{"formula": "CuMnS2", "sg": "R-3m", "xc": "PBEsol", "remark": "not the ground state", "N(E) within ~0.2 eV of E_F [states/eV per atom]": 0.270, "mean Fermi speed [10⁵ m/s]": 6.313, "spin polarisation of the electronic states near the Fermi level [%]": 98.43, "largest atomic spin magnetic moment [μ_B]": 4.291}
{"formula": "sodium lithium niobium oxide (NaLiNb₂O₆)", "sg": "No. 146", "case": "applied [0001]–[112̄0] shear of +0.75%", "xc": "PBEsol", "electron effective mass m* [mₑ]": 1.23}
{"formula": "zinc indium gallium oxide (Zn₂InGaO₅)", "sg": "No. 194", "case": "+4.5% biaxial strain parallel to (0001)", "xc": "PBE", "unit-cell parameter a [angstrom]": 3.502, "c lattice constant [angstrom]": 21.78, "calculated density [g cm⁻³]": 5.676, "average nearest-neighbor distance [angstrom]": 2.003, "minimum first-shell distance around Zn [angstrom]": 1.981, "longest Zn bond length in the first coordination shell [angstrom]": 2.083, "experiment": "unstrained Zn2InGaO5 (P63/mmc): a = 3.291, c = 22.485 Å (single crystal, single-crystal XRD)"}
{"formula": "cuprite Cu₂O", "case": "+2.4% biaxial strain parallel to (001)", "xc": "MS2", "reciprocal of the direction-averaged inverse hole effective mass [mₑ]": 0.443, "energy relative to the unstrained structure [meV/atom]": 2.726, "average in-plane stress (σ_xx + σ_yy)/2 (tensile > 0) [GPa]": 0.397, "experiment": "unstrained Cu2O (Pn-3m): hole mass 0.58 m_e (cyclotron resonance)"}